Compound	Symmetry	Case	Method	Remark	Result	measured
Hg2MgTe3	P-3m1	-	HISS	without LO-TO splitting	maximum zone-center phonon frequency (no LO-TO splitting) 189 1/cm	-
BaIn6Pb2	P4/mmm	-	r2SCAN	-	near-Fermi-level density of states (DOS, window half-width ≈ 0.2 eV) 0.544 states/eV per atom	-
CdSb2	P-3m1	-	LDA	-	Debye temperature from elastic constants 195.9 K	-
Ta5NbMo6	Immm	-3% (100) biaxial strain	r2SCAN	-	near-Fermi-level density of states (DOS, window half-width ≈ 0.4 eV) 0.659 states/eV per atom; strain energy E_s 34.39 meV/atom; average in-plane normal stress (+ tensile, − compressive) -11.70 GPa	-
Mg6GeO8	Fm-3m	-	rigid-ion Morse (force field)	without LO-TO splitting	maximum zone-center phonon frequency (no LO-TO splitting) 804 1/cm	-
Pt3Cu4	R3m	+1% (0001) biaxial strain	PET-OMat-S (machine-learned potential)	-	mean atomic volume 13.8 A^3/atom	-
CaMnSb2	P4/nmm	+1.5% (001) biaxial strain	AM05	-	net magnetic moment μ 0.00 μ_B/atom	-
LaAu4Al3	P4/mmm	in the LaAu4Ga3 lattice	HISS	-	bulk modulus 101 GPa	-
lanthanum zirconate pyrochlore	-	-	SevenNet-l3i5 (machine-learned potential)	-	formation energy -3.47 eV atom⁻¹	formation enthalpy = -4102 kJ/mol (powder, 298 K, high-temperature oxide melt drop solution calorimetry)
ScY6GaN8	P3m1	in the ScIn6GaN8 lattice	HSE06	-	effective mass of electrons 0.35 m_e	-
Au3SiTe4	I-42m	-	PET-OMat-S (machine-learned potential)	-	bulk modulus 52 GPa	-
C10H8N2	P21/c	-	BEEF-vdW	doubtful	orientationally averaged effective hole mass (harmonic average) 7.253 m_e	-